| Compound | Space group | Theory | dω/dP of the highest-frequency phonon [cm-1/GPa] | Mode Grüneisen parameter of the highest-frequency phonon | Minimum phonon Gruneisen parameter with a low-frequency cutoff of 50 cm-1 | Bulk modulus (K) [GPa] | expt. |
|---|---|---|---|---|---|---|---|
| Hf2Ni | I4/mcm, #140 | r2SCAN | 4.3 | 2.76 | 0.7 | 137 | - |
| kappa-Al2O3 | - | r2SCAN | 4.2 | 1.02 | 0.28 | 222 | Al2O3 (corundum, R-3c): bulk modulus = 250 GPa |
| Mg2C3 | Pnnm, #58 | r2SCAN | 6.8 | 0.36 | -1.5 | 94 | Mg2C3 (C2/m): bulk modulus = 103 GPa (powder, X-ray diffraction in a diamond anvil cell) |
| RbZn4P3 | P4/mmm, #123 | r2SCAN | 5.1 | 0.66 | 0.66 | 41 | - |
| ErRhSi | Pnma, #62 | r2SCAN | 3.5 | 1.43 | 0.8 | 140 | - |
| Cu2MoO5 | C2/m, #12 | r2SCAN | 5.1 | 0.28 | -0.7 | 51 | - |
| Pd3Tl2S2 | R-3m | r2SCAN | 4.1 | 0.73 | 0.2 | 61 | - |
| Cs2NaAl3F12 | R-3m, #166 | r2SCAN | 5.8 | 0.44 | -0.8 | 52 | - |
| SrMg2Bi2 | P-3m1 | r2SCAN+rVV10 | 5.7 | 0.93 | 0.93 | 38 | - |
| InGaN2 | I-42d, #122 | r2SCAN | 5.7 | 1.46 | 0.0 | 166 | - |
| Ti6CO2 | P-31m, #162 | r2SCAN | 5.0 | 1.53 | 0.72 | 196 | - |
| Y3Ge4 | Cmcm | r2SCAN | 4.9 | 1.76 | 0.8 | 80 | - |